Computed values

thiospinel zinc thiochromite / r2SCAN / spin moment of Cr 2.77 μB
fluorite cadmium difluoride / r2SCAN+D4 / elastic constant C33 194 GPa / elastic constant C44 24.6 GPa / elastic constant C66 24.6 GPa [expt.: C44 = 22 GPa (fluorite, single crystal, 295 K)]
CaC2-type potassium hyperoxide / optB86b-vdW / net magnetic moment 0.33 μB per atom
dwornikite (NiSO4·H2O) / r2SCAN / elastic constant C33 100 GPa / elastic constant C44 37.3 GPa / elastic constant C66 27.2 GPa
KNbO3 (Pm-3m) / vdW-DF2 / bulk modulus 164 GPa [expt.: KNbO3 (perovskite, Amm2): bulk modulus = 138 GPa]
B2 RhAl (Pm-3m) / r2SCAN / formation energy -1.17 eV per atom [expt.: formation enthalpy = -212.7 kJ/mol (powder, direct synthesis calorimetry)]
BaSnS2 (P21/c) / HSE06 / volume 29.7 Å³ per atom [expt.: volume = 28.57 Å³/atom (diffraction)]
Na2Ti3O7 (P21/m) / revPBE+D3 (remark: the highest polar mode's) / TO phonon at Γ 896 cm⁻¹
PbCu2O2 (#15) / PBE / volume 15.8 Å³ per atom [expt.: volume = 15.08 Å³/atom (diffraction)]
Cu3Au-type PtCu3 / revPBE / formation energy -0.14 eV per atom [expt.: formation enthalpy = -43.2 kJ/mol, or -0.112 eV per atom]
delafossite copper(I) chromite / HSE06 / elastic constant C33 483 GPa / elastic constant C44 28.8 GPa / elastic constant C66 86.7 GPa [expt.: C33 = 470 GPa (experimental value quoted from Aktas et al.)]
Ga2SnGeS6 (Fdd2) / PBE / lattice constant a 7.318 Å / lattice constant b 45.897 Å / lattice constant c 12.091 Å [expt.: a = 7.229, b = 45.366, c = 11.607 Å (298 K, diffraction, on the paper's own axes)]
CsCl-type GdRh / PBE / formation energy -0.76 eV per atom [expt.: formation enthalpy = -140 kJ/mol (298 K, high temperature calorimetry)]
fct iron platinum / r2SCAN / formation energy -0.34 eV per atom [expt.: formation enthalpy = -45.9 kJ/mol (give or take 0.02)]
cesium sulphate (#62) / r2SCAN+D3 (remark: the highest of several in any direction) / LO phonon at Γ 1155 cm⁻¹
NaYTe4O10 (P42/nbc) / r2SCAN+rVV10 / formation energy -1.73 eV per atom
A15 Nb3Al (Pm-3n) / r2SCAN / formation energy -0.22 eV per atom [expt.: formation enthalpy = -77 kJ/mol (powder, 298 K, Knudsen effusion vapour pressure)]
zinc-blende GaP (F-43m) / rev-vdW-DF2 / TO phonon at Γ 349 cm⁻¹ [expt.: zone-centre TO phonon = 45.1 meV (Raman scattering)]
rock-salt RbI (Fm-3m) / r2SCAN+D4 / TO phonon at Γ 77.6 cm⁻¹ [expt.: zone-centre TO phonon = 75 cm⁻¹ (infrared reflectivity oscillator fit)]
L21-Ni2TiAl / B3LYP / volume 12.8 Å³ per atom
wurtzite CdSe (P63mc), on the r2SCAN+rVV10 structure / r2SCAN / electronic permittivity 6.36 [expt.: electronic permittivity = 6.2]
tetragonal dimanganese antimonide / r2SCAN / volume 18.8 Å³ per atom [expt.: volume = 18.17 Å³/atom (diffraction)]
La3Si2 (P4/mbm) / AM05 / formation energy -0.66 eV per atom
PbFCl-type strontium chloride fluoride / r2SCAN+D3 / elastic constant C33 80.3 GPa / elastic constant C44 31.1 GPa / elastic constant C66 33.5 GPa [expt.: C33 = 76.8 GPa (ultrasonic and Brillouin scattering), C44 = 28.7 GPa (ultrasonic and Brillouin scattering), C66 = 31.5 GPa (ultrasonic and Brillouin scattering)]
RbCaF3 (Pm-3m) / AM05 / calculated band gap 6.60 eV [expt.: band gap = 10.8 eV (perovskite, impurity luminescence excitation spectrum)]
monoclinic sodium nickel dioxide / PBE / spin moment of Ni 0.71 μB [expt.: ordered moment = 1 μB (monoclinic Jahn-Teller distorted layered structure, powder, for Ni, neutron diffraction)]
magnesite (magnesium carbonate) (#167) / PBEsol, Reuss's bound, as under hydrostatic pressure / bulk modulus 107 GPa [expt.: bulk modulus = 107 GPa (calcite structure, powder, 300 K, high-pressure energy-dispersive XRD)]
corundum-type Mg4Ta2O9 (P-3c1) / SCAN (remark: without LO-TO splitting) / highest zone-center phonon frequency 829 cm⁻¹ [expt.: highest zone-centre phonon = 823 cm⁻¹ (powder, 84 K, Raman scattering)]
KDP-type monoammonium arsenate / PBE0 / lattice constant a 7.495 Å / lattice constant c 8.285 Å [expt.: a = 7.694, c = 7.72 Å (tetragonal, paraelectric, 298 K)]
PbVO3Cl (#62) / r2SCANh / lattice constant a 10.199 Å / lattice constant b 5.258 Å / lattice constant c 7.203 Å [expt.: a = 10.03, b = 5.273, c = 7.173 Å (295 K, powder X-ray diffraction, on the paper's own axes)]
Fe2BP3O12 (P63/m) / HSE06 (remark: in its own antiferromagnetic order) / net magnetic moment 0.00 μB per atom
rock-salt rubidium bromide (#225), on the r2SCAN+rVV10 structure / G₀W₀@PBE / calculated least direct gap 7.13 eV [expt.: band gap = 7.51 eV (NaCl structure)]